Computed values

DFT-LDA predicts that SnZnO2 (space group P4/nmm, No. 129) (4/4 superlattice) has a calculated VBM–CBM gap of 0.6 eV.

HSE06@PBE predicts that paraelectric TaLiO3 has a calculated VBM–CBM gap of 5.2 eV. Experimentally, TaLiO3 (R3c) has a band gap of 4.71 eV (UV absorption edge).

PBE+D3(BJ) predicts that an ultrathin sheet of In2SeS (double layer, interlayer rotation 180°, Se at the S top site) has a calculated VBM–CBM gap of 1.3 eV.

r2SCAN meta-GGA gives tetragonal WO3 (space group P4/nmm, No. 129) a calculated VBM–CBM gap of 0.9 eV. In experiments on WO3 (P21/c), the band gap is 2.7 eV (n-type).